When SnGe6C in P3m1 is calculated with OFR2, the volume is 21.2 Å³ per atom.
We ran DFT-PBEsol on Ni2PdIrGe2 in P4mm, #99 and found that its volume is 13.1 Å³ per atom.
When AuBr3 in P-1 is calculated with PET-OMAD-S+D3(BJ) (machine-learned potential), the volume is 27.3 Å³ per atom. In experiments on AuBr3 (P21/c), the volume is 30.66 Å³/atom (diffraction).
When Ni2ZrSi2 in I4/mmm, #139 is calculated with DFT (LDA), the volume is 13.2 Å³ per atom. In the lab, it shows a volume of 13.61 Å³/atom (diffraction).
We ran DFT-r2SCAN on SnInAuPd2 in P3m1, #156 and found that its volume is 19.3 Å³ per atom.
When NiPtTi2Ge2 in R3m, #160 is calculated with DFT-HSE06, the volume is 16.1 Å³ per atom.
When Cu2TiGe in P4/mmm, #123 is calculated with vdW-DF-cx, the volume is 13.4 Å³ per atom.
When Sn2Pb2MgS5 in Imm2, #44 is calculated with TM, the volume is 23.6 Å³ per atom.